Simulation summary

Compound, Symmetry, Case, Functional, Remark, Energy of formation [eV/atom], measured
FeSbAs, Pmn21, -, MACE-MPA-0 (machine-learned potential), -, -0.12, -
ZrTiO4, C2/m, -, SevenNet-l3i5 (machine-learned potential), -, -3.15, ZrTiO4 (Pbcn): formation enthalpy = -2024.1 kJ/mol (298 K)
Sr4Sc2TaNbO12, I4/mmm, -, PBEsol, -, -3.18, -
Sn3PbSeS3, P4/mmm, -, r2SCAN, -, -0.45, -
Co2AgCu, Cm, -, vdW-DF-cx, doubtful: it includes the strain energy of another functional's geometry, 0.34, -
Sn3MoO8, Immm, -, PBEsol, -, -1.76, -
AuCu2Sn3, Cm, -, r2SCAN, -, -0.03, -
ZrTiLi2, Imma, -, PBE, -, 0.10, -
LiAlBr4, Cmmm, -, PBEsol, -, -1.35, -
CrPS4, -, 2D sheet, r2SCAN, -, -0.62, -
SmOCl, P4/nmm, -, SevenNet-0 (machine-learned potential), -, -3.12, "formation enthalpy = -994.9 kJ/mol (powder, average of published experimental values)"
Bi4Sb2Te9, C2/m, -, r2SCAN+D3(BJ), -, -0.22, -
Mg2CaCl6, C2/m, -, r2SCAN+D3(BJ), -, -2.37, -
SiSbAsO7, P63, -, PBE, -, -1.50, -
Ta3Nb2Si3C2, Imm2, -, PBEsol, -, -0.21, -
NbNO, I41md, -, PBE, -, -1.73, -